First-principles data

OFR2 gives TaMo₂Se₆ (Cm, #8) (-0.8% biaxial strain parallel to (001)) a density of states within about 0.2 eV of the Fermi energy of 0.403 states/eV per atom.
OFR2 predicts that TiIr₂ (Pnma, #62) has an average volume per atom of 14 Å³/atom.
PBEsol+SOC predicts that MnPdPtO₆ (P-31c, #163) (ferromagnetic) has a total magnetic moment per atom of 0.3 Bohr magnetons per atom.
HSE06 gives In3AlSbP2As (Ima2) (+1% biaxial strain in the (001) plane) a calculated Eg (direct) of 0.723 eV, an energy relative to the unstrained structure of 1.528 meV atom⁻¹ and a mean in-plane stress (negative in compression) of 0.894 GPa.
BLYP gives MoFe2Pt3 (P4/mmm) (-2.4% biaxial strain in the (001) plane) a density of states within about 0.2 eV of the Fermi energy of 0.705 states/eV per atom, a spin polarisation in the vicinity of the Fermi level of -5.65 % and a largest atomic spin magnetic moment of 2.799 μB.
MS2 gives HfTiSSe₂Te (Pm, #6) (+6.75% [001]/[010] shear strain) (remark: doubtful: the cells may differ in a second way, such as a distortion that only some of them made, so their differences needn't come from the stated change) a density of states within about 0.2 eV of the Fermi energy of 0.091 states/eV per atom.
As measured, ZnTe (F-43m) has a band gap of 2.39 eV (2 K). HSE06 gives sphalerite ZnTe a calculated band-gap energy of 2.2 eV.
HLE16 predicts that NaInSb (P1, #1) has a hole effective mass (harmonic mean over directions) of 0.439 m_e.
r²SCAN predicts that KPH (P1, #1) has an effective mass of electrons of 0.52 m_e.
LDA predicts that C₁₄H₂₄Ge₂ (C2/m, #12) has a calculated band-gap energy of 4.3 eV.
PET-MAD-S 1.6 (machine-learned potential) predicts that Pb₂HgSnTeSe₃ (Pm, #6) (P = 3 GPa) has an average volume per atom of 27 Å³/atom.
TASK gives BiCrF₆ (R-3, #148) a largest atomic spin magnetic moment of 3.020 μB.
GGA-PBEsol gives MnGa₂ (I4/mmm, #139) an average volume per atom of 13 Å³/atom.
HISS predicts that Na2Li2CaBi2 (R-3m) has a calculated band-gap energy of 1.2 eV.
GGA-PBEsol gives Ti₂CrCoPt₂Al₂ (F222, #22) a total magnetic moment per atom of 0.1 Bohr magnetons per atom.
PET-OMat-S (machine-learned potential) predicts that Co2PtPd (P4/nmm) has a G_VRH of 89.55 GPa, a Young's modulus (Voigt–Reuss–Hill average) of 228.2 GPa, a c11 of 326.3 GPa, a c12 of 68.41 GPa, a c13 of 124.1 GPa and a c33 of 233.8 GPa.